{"compound": "MnSeO3", "space_group": "Pnma", "system": "(100) surface, 6.0 Å film", "method": "DFT-r2SCAN", "remark": "not the ground state", "max. atomic spin moment ms [Bohr magnetons]": 4.531}
{"compound": "C49 hafnium disilicide(100) surface", "system": "t_film = 5.5 Å", "method": "DFT-r2SCAN", "electron work function [eV]": 4.64, "lab value": "HfSi2 (Cmcm): work function 4.51 eV (298 K)"}
{"compound": "wurtzite magnesium telluride(10-10) surface", "system": "t_film = 16.0 Å", "method": "WC", "remark": "doubtful: it includes the strain energy of another functional's geometry", "γ_surf [J/m2]": 0.32}
{"compound": "monoclinic Na4GeO3", "space_group": "No. 9", "method": "DFT-PBE", "remark": "doubtful: it includes the strain energy of another functional's geometry", "heat of formation [eV per atom]": -1.42}
{"compound": "trigonal HfSiC2(11-20) surface", "space_group": "No. 156", "system": "t_film = 8.3 Å", "method": "DFT-PBEsol", "calculated minimum direct energy gap [eV]": 1.067}
{"compound": "fct PtFe(110) surface", "system": "t_film = 3.8 Å", "method": "DFT-PBEsol", "γ_surf [J/m2]": 2.46}
{"compound": "orthorhombic HfZr3O8", "space_group": "No. 38", "method": "PBE+U", "remark": "doubtful", "hole effective mass (harmonic mean over directions) [m₀]": 1.292}
{"compound": "CuCrBr4", "space_group": "P2/m", "method": "r2SCAN+rVV10", "average DOS within approximately ±0.2 eV of the Fermi level [states/eV per atom]": 0.534, "spin polarization around the Fermi energy [%]": 98.91, "max. atomic spin moment ms [Bohr magnetons]": 3.008}
{"compound": "orthorhombic CoRuSi4", "space_group": "No. 59", "method": "MACE-MPA-0 (machine-learned potential)", "volume per atom [Å3/atom]": 14.0}
{"compound": "hexagonal PbFCl(11-20) surface", "space_group": "No. 194", "system": "t_film = 6.4 Å", "method": "DFT-PBE", "VBM depth below vacuum [eV]": 6.21}
{"compound": "trigonal lanthanum lutetium oxide", "space_group": "No. 156", "method": "DFT-PBE", "lattice constant a [Å]": 3.754, "c lattice constant [Å]": 5.999, "density ρ [g/cm3]": 8.209, "average distance from each atom to its closest neighbor [Å]": 2.263, "closest atom–atom distance [Å]": 2.117}
{"compound": "MoAlB MAB phase(001) surface", "system": "t_film = 7.7 Å", "method": "PET-OMAD-S (machine-learned potential)", "γ_surf [J/m2]": 2.84}
{"compound": "monoclinic NbW3S5Se3", "space_group": "No. 8", "system": "neutral W vacancy (V_{W}) (next to 5 S and 1 Se), supercell size: 24 atoms, reference: pure elements", "method": "PET-MAD-S 1.6 (machine-learned potential)", "remark": "doubtful: it includes the strain energy of another functional's geometry", "E_f [eV]": 5.30}
{"compound": "monoclinic Li2H2SO5", "space_group": "No. 4", "method": "PBE+D3(BJ)", "volume per atom [Å3/atom]": 10.1, "lab value": "volume 10.33 Å³/atom (diffraction)"}
{"compound": "CoGa2O4", "space_group": "I41/amd", "system": "Sb substituting for Co, 1 in 4", "method": "HSE03", "remark": "doubtful: the moment doesn't fit the electron count, so bands are partly filled on this k-mesh", "calculated widest band gap in the vicinity of the Fermi level [eV]": 1.917, "calculated gap between the highest occupied and lowest unoccupied levels [eV]": 0.000, "net magnetic moment of the simulation cell (spin only) [Bohr magnetons]": 2.5, "max. atomic spin moment ms [Bohr magnetons]": 2.706, "lab value": "undoped CoGa2O4 (spinel, Fd-3m): band gap 3.55 eV"}
{"compound": "orthorhombic Hf3ZrO8", "space_group": "No. 25", "system": "neutral O vacancy (V_{O}) (site 6 of 6), supercell size: 24 atoms, reference: pure elements", "method": "SevenNet-l3i5 (machine-learned potential)", "E_f [eV]": 6.28}
{"compound": "rhombohedral ZnInAlS4(11-20) surface", "space_group": "No. 160", "system": "t_film = 4.0 Å", "method": "DFT-HSE06", "VBM depth below vacuum [eV]": 6.58}
{"compound": "hexagonal SiAs2O7", "space_group": "No. 176", "method": "DFT-r2SCAN", "volume per atom [Å3/atom]": 12.9}
{"compound": "tetragonal LaMnAs(100) surface", "space_group": "No. 129", "system": "t_film = 10.0 Å", "method": "r2SCAN+rVV10", "remark": "doubtful: it includes the strain energy of another functional's geometry", "γ_surf [J/m2]": 1.03}
{"compound": "Fe2Co2PtNi3", "space_group": "P4mm", "system": "Au substituting for Co, 1 in 8", "method": "DFT-PBE", "average DOS within approximately ±0.4 eV of the Fermi level [states/eV per atom]": 0.839, "spin polarization around the Fermi energy [%]": -53.57, "net magnetic moment of the simulation cell (spin only) [Bohr magnetons]": 43.91, "max. atomic spin moment ms [Bohr magnetons]": 2.978}
{"compound": "tetragonal CsAuBr3", "system": "neutral Cs vacancy (V_{Cs}), periodic cell with 30 atoms", "method": "DFT (LDA)", "calculated widest band gap in the vicinity of the Fermi level [eV]": 0.328, "calculated gap between the highest occupied and lowest unoccupied levels [eV]": 0.000, "lab value": "undoped CsAuBr3 (distorted perovskite, I4/mmm): optical gap 1.6 eV (optical reflectivity)"}
{"compound": "MgSn", "space_group": "Pmmn", "system": "(100) surface, 10.6 Å film", "method": "DFT (LDA)", "average DOS within approximately ±0.2 eV of the Fermi level [states/eV per atom]": 0.441}
{"compound": "Cs3OCl", "space_group": "Pnma", "system": "(010) surface, 4.5 Å film", "method": "DFT-PBE", "CBM depth below vacuum [eV]": 1.07}
{"compound": "β-gallium sesquiselenide(010) surface", "space_group": "No. 9", "system": "t_film = 11.7 Å", "method": "DFT-PBE", "VBM depth below vacuum [eV]": 5.28}